{"compound": "Sc6TeO12", "space_group": "R-3", "method": "MACE-MPA-0 (machine-learned potential)", "volume [Å³ per atom]": 11.8}
{"compound": "FeIn2Si", "space_group": "#194", "method": "PBEsol+SOC", "density of states within about 0.2 eV of the Fermi level [states/eV per atom]": 0.564, "largest spin moment on one atom [μB]": 0.980, "largest orbital moment on one atom, in size [μB]": 0.018}
{"compound": "HgZn3S2Se2", "space_group": "#6", "system": "+2% uniaxial strain along [100]", "method": "DFT (PBEsol)", "energy relative to the unstrained cell [meV/atom]": 2.755, "uniaxial stress, positive in tension [GPa]": 2.005}
{"compound": "YO2", "space_group": "C2/m", "system": "on the lattice of LaO2", "method": "HSE06+BSE", "binding energy of the lowest direct exciton [eV]": 2.174, "energy of the lowest bright exciton [eV]": 3.141, "refractive index at 589 nm with excitons": 2.114}
{"compound": "B2 TiCo", "system": "+4.5% shear strain between [001] and [110]", "method": "DFT (PBEsol)", "density of states within about 0.2 eV of the Fermi level [states/eV per atom]": 1.073, "mean Fermi velocity [10⁵ m/s]": 3.162, "spin polarisation near the Fermi level [%]": 17.74, "largest spin moment on one atom [μB]": 0.809, "energy relative to the unstrained cell [meV/atom]": 5.737, "shear stress [GPa]": 3.117}
{"compound": "scheelite-type ScVO4", "space_group": "I41/a", "lab value": "ScVO4 (I41/amd): volume 11.79 Å³/atom (296 K, diffraction)", "method": "SevenNet-0 (machine-learned potential)", "volume [Å³ per atom]": 10.8}
{"compound": "Mo4Rh", "space_group": "#166", "method": "DFT (PBEsol)", "volume [Å³ per atom]": 15.1}
{"compound": "Pt2AuZn3", "space_group": "P4/mmm", "system": "at 3 GPa", "method": "DFT (r2SCAN)", "volume [Å³ per atom]": 14.4}
{"compound": "La2Cu2Zn", "space_group": "#71", "method": "DFT (PBEsol)", "lowest optical phonon at the zone centre (negative if imaginary) [cm⁻¹]": 65.91}
{"compound": "CsLiPdF6", "space_group": "#149", "method": "SOGGA", "lowest optical phonon at the zone centre (negative if imaginary) [cm⁻¹]": 49.31}
{"compound": "MgHfO3", "space_group": "#155", "method": "DFT (PBEsol)", "remark": "doubtful", "hole mass (harmonic mean over directions) [m_e]": 8.390}
{"compound": "LiCl", "space_group": "P63/mmc", "lab value": "LiCl (Fm-3m): cohesive energy 689.66 kJ/mol (298 K)", "method": "AFQMC", "cohesive energy [eV/atom]": 3.608}
{"compound": "Na2ThBr2I4", "space_group": "C2/m", "method": "DFT (PBEsol)", "remark": "doubtful", "mean electron mass [electron masses]": 1.82}
{"compound": "Mg3Zn3S2Se4", "space_group": "Cm", "method": "PBEsol+U", "mean electron mass [electron masses]": 0.16}
{"compound": "Cd3Zn3S2Se4", "space_group": "#156", "system": "-1.6% uniaxial strain along [1-100]", "method": "DFT (r2SCAN)", "energy relative to the unstrained cell [meV/atom]": 1.117, "uniaxial stress, positive in tension [GPa]": -0.902}
{"compound": "NbAu", "space_group": "Pmma", "system": "on the lattice of NbPt", "method": "r2SCAN+SOC", "remark": "doubtful", "mean Fermi velocity [10⁵ m/s]": 4.470}